Computed values

DFT (PBEsol) gives fluorine on the oxygen site (F_{O}) (site 3 of 4) in HfTi₃O₈ (P2) (doped with 6.25% fluorine) a lattice parameter a of 4.654 Å, a lattice parameter b of 5.560 Å, a lattice constant c of 4.995 Å, an average distance from the impurity site to the 3 nearest atoms of 2.136 Å and an atomic volume change ΔΩ/Ω0 of 1.210 %.

DFT (PBEsol) gives Bi substituting for Ti (site 2 of 2) in BaSrTi2O6 (R3m) (12.5% Bi) a lattice parameter a of 5.662 Å, a lattice constant c of 13.93 Å, an average distance from the impurity site to the 6 nearest atoms of 2.165 Å and an atomic volume change ΔΩ/Ω0 of 4.417 %.

DFT (PBEsol) predicts that an ultrathin sheet of Ti₂Te₂P has a workfunction of 4.97 eV.

Measurements on bulk RbF (Fm-3m) find a band gap of 10.3 eV. HSE06@PBE gives B1 rubidium fluoride (001) (17.2 Å thick layer) a calculated lowest direct bandgap of 6.794 eV.

RPBE gives CuPt-ordered In₂SbAs (112̄0) (6.8 Å thick layer) (remark: doubtful: it includes the strain energy of another functional's geometry) a specific surface energy of 0.33 J m⁻².

DFT (PBEsol) predicts that an ultrathin sheet of MoSeTe (remark: doubtful) has a D(E) averaged from about 0.4 eV below to about 0.4 eV above EF of 0.284 states/eV per atom.

DFT (PBE) predicts that MgMnS₂ (010) (Cm) (7.3 Å thick layer) (remark: not the ground state) has an average distance from each atom to its closest neighbor of 2.405 Å, a separation of the film's two opposite outermost atomic planes of 7.260 Å and a closest atom–atom distance of 2.317 Å.

DFT (PBE) predicts that CrAu₄ (110) (I4/m) (9.3 Å thick layer) has a D(E) averaged from about 0.2 eV below to about 0.2 eV above EF of 0.466 states/eV per atom, a spin polarization near EF of 37.10 % and a maximum local spin moment of 3.393 Bohr magnetons.

r2SCAN meta-GGA predicts that antifluorite dipotassium selenide (Fm3̄m) has a G_VRH of 8.76 GPa, a Young's modulus (Voigt–Reuss–Hill average) of 22.55 GPa, an elastic tensor component C11 of 30.56 GPa, an elastic tensor component C12 of 11.28 GPa and an elastic tensor component C44 of 8.23 GPa.

revPBE gives a neutral native hydrogen interstitial (Hᵢ) in LaYH₂O₄ (Pm) (32-atom host supercell) a calculated largest eigenvalue gap in the neighborhood of the Fermi level of 2.905 eV and a calculated energy gap between occupied and unoccupied states of 1.087 eV.

DFT (PBE) predicts that Ru₃Co₄ (100) (C2/m) (12.4 Å thick layer) has a calculated VBM–CBM gap of 0.00 eV.

DFT (PBE) gives indium monobismuthide (100) (P4/nmm) (14.7 Å thick layer) (remark: doubtful: it includes the strain energy of another functional's geometry) a specific surface energy of 0.38 J m⁻².

DFT-LDA gives a neutral Cu interstitial in trigonal Te (P3221) (27-atom cell, from the pure elements) (remark: doubtful: it includes the strain energy of another functional's geometry) a formation energy of 0.73 eV.

DFT (PBE) predicts that Li₂MnCoAs₂ (001) (P4̄m2) (18.7 Å thick layer) (remark: doubtful) has a workfunction of 2.94 eV.

DFT (PBE) gives germanium on the phosphorus site (Ge_{P}) (site 4 of 5) in Ga₃Al₂P₅ (Cm) (1/15 substitution) a substitutional energy of 2.16 eV.

PBE+D3(BJ) gives Sn₃ZnO₄ (Amm2) an average electron effective mass of 0.38 m0.

DFT (PBEsol) gives Fe₂PtNi (Pmmm) a D(E) averaged from about 0.2 eV below to about 0.2 eV above EF of 0.631 states/eV per atom, a mean Fermi velocity ⟨vF⟩ of 4.088 10⁵ m/s, a spin polarization near EF of -41.41 %, a G_VRH of 100.4 GPa, a Young's modulus (Voigt–Reuss–Hill average) of 262.1 GPa and a maximum local spin moment of 2.688 Bohr magnetons.

PBE+D3(BJ) predicts that Bi3SbSeS2Te3 (Cm) has a S–neighbour distance averaged over the 3 closest atoms of 2.752 Å and a Se–neighbour distance averaged over the 3 closest atoms of 2.863 Å.

r2SCAN meta-GGA gives a neutral sulfur vacancy defect (v_{S}) (next to 2 Mg and 4 Pb) in Mg₂Pb₂SSe₃ (P1) (32-atom host supercell) a calculated largest eigenvalue gap in the neighborhood of the Fermi level of 0.779 eV and a calculated energy gap between occupied and unoccupied states of 0.779 eV.

r2SCAN meta-GGA gives TiSiC₂ (112̄0) (P3m1) (9.7 Å thick layer) an EA of 3.19 eV.

r2SCAN+rVV10 gives copper iron tin sulphide (Fmm2) a maximum local spin moment of 3.200 Bohr magnetons.

DFT (PBE) gives Hf2Zr2N3 (R3m) an atomic volume of 13.7 Å³ per atom.

PET-MAD-S 1.6 (machine-learned potential) predicts that TaWMo (Fmm2) has an atomic volume of 16.5 Å³ per atom.

DFT (PBE) predicts that a sheet of Sn2Si2S2Te3Se3 (remark: doubtful) has a workfunction of 5.14 eV.